* Mo$_{2}$VSn$_{2}$Se$_{10}$ (space group P$\bar{3}$m1): PBEsol+DMFT largest screened d-shell local moment in the paramagnetic phase 1.273 μB, largest instantaneous d-electron local moment 2.119 μB, quasi-particle mass in units of the bare band mass 1.952
* CaS$_{2}$C$_{2}$O$_{6}$F$_{6}$ (space group R$\bar{3}$): SOGGA (remark: doubtful: it includes the strain energy of another functional's geometry) ΔH$_{f}$ -1.79 eV atom⁻¹
* BeCN$_{2}$ (space group I$\bar{4}$2d), +0.75% (001) biaxial strain: HSE06 strain perpendicular to the (001) plane -0.389 %
* Ge$_{2}$SiC$_{2}$ (space group Ima2): r2SCAN average volume per atom 13.3 A^3/atom
* Cu$_{6}$NiGe (space group P$\bar{6}$m2): r2SCAN density of states N(E) averaged over approximately E$_{F}$ ± 0.2 eV 0.345 states/eV per atom
* ZnCd$_{3}$Mg$_{2}$S$_{6}$ (space group P2/m): HSE06@PBE calculated E$_{gap}$ 1.12 eV
* Cd2HgZn2Te5 (space group R3m), R3m order with 10% unlike pairs: Stillinger-Weber (force field) average volume per atom 31.5 A^3/atom
* iridium tetrafluoride (space group Fdd2), at 7.5 GPa: PBEsol average volume per atom 11.3 A^3/atom
* PaRbF$_{6}$ (space group Cmme), at 7.5 GPa: r2SCAN (remark: doubtful) direction-averaged hole mass m$_{h}$ (harmonic mean) 5.444 m_0
* Mn$_{6}$SiGeC$_{2}$ (space group I$\bar{4}$2m), +2% (001) biaxial strain: SevenNet-l3i5 (machine-learned potential) average volume per atom 11.3 A^3/atom
* LuCu2Si (space group Cmcm): PBEsol density of states N(E) averaged over approximately E$_{F}$ ± 0.2 eV 0.415 states/eV per atom
* Pb2Hg5SeTe6 (space group R3m): PBEsol density of states N(E) averaged over approximately E$_{F}$ ± 0.4 eV 0.421 states/eV per atom
* α-rhombohedral boron, -0.8% uniaxial deformation along [11$\bar{2}$0]: MACE-MPA-0 (machine-learned potential) average volume per atom 7.1 A^3/atom [experiment: unstrained B (R-3m): volume 7.32 Å³/atom (diffraction)]
* PtZrHfS$_{6}$ (space group Cm): r²SCAN+rVV10 unit-cell edge length a 13.44 Å, b 3.613 Å, cell parameter along the c axis 8.253 Å, ρ$_{calc}$ 5.671 g/cm^3, mean distance to the closest neighbouring atom 2.465 Å, β (conventional cell) 106.2 °
* HgCu$_{2}$GeSeTe$_{3}$ (space group Cm): N12 average volume per atom 27.0 A^3/atom
* Pb$_{2}$Al$_{4}$PtSc$_{2}$ (space group I4/mmm), in the Sc$_{2}$PtAl$_{4}$Ge$_{2}$ lattice: r2SCAN mean distance to the closest neighbouring atom 2.598 Å, mean bond length between the Pb site and its 9 nearest neighbours 2.892 Å
* potassium hexafluorogermanate (space group P$\bar{3}$m1), +2.4% biaxial (0001) strain at constant perpendicular cell length: PBEsol strain-induced change in total energy 2.354 meV/atom, average of the two in-plane principal stresses (tension taken as positive) 1.717 GPa
* CH$_{3}$F$_{2}$NOS (space group P$\bar{1}$), at 2 GPa: rVV10 (remark: doubtful: two programs disagree under rVV10) direction-averaged hole mass m$_{h}$ (harmonic mean) 4.770 m_0
* ZrMnGe (space group I4/mmm): SevenNet-l3i5 (machine-learned potential) average volume per atom 16.6 A^3/atom
* LuLi$_{2}$NaP$_{2}$ (space group P$\bar{3}$m1): r2SCAN average volume per atom 17.1 A^3/atom
* CrPSe$_{3}$ (space group C2/m): HSE06 net magnetic moment μ 0.57 μ_B/atom
* Sn$_{2}$CdPbTeSe$_{3}$ (space group Fmmm): HSE06 (remark: doubtful) density of states N(E) averaged over approximately E$_{F}$ ± 0.4 eV 0.051 states/eV per atom
* SnMg$_{2}$SiN$_{4}$ (space group I$\bar{4}$): PBEsol+D3 effective mass of electrons 0.26 m_0
* Sn$_{4}$Pt (space group Ccce), +1% uniaxial deformation along [100]: HSE12 average volume per atom 23.6 A^3/atom [experiment: unstrained Sn4Pt (Ccce): volume 23.39 Å³/atom (diffraction)]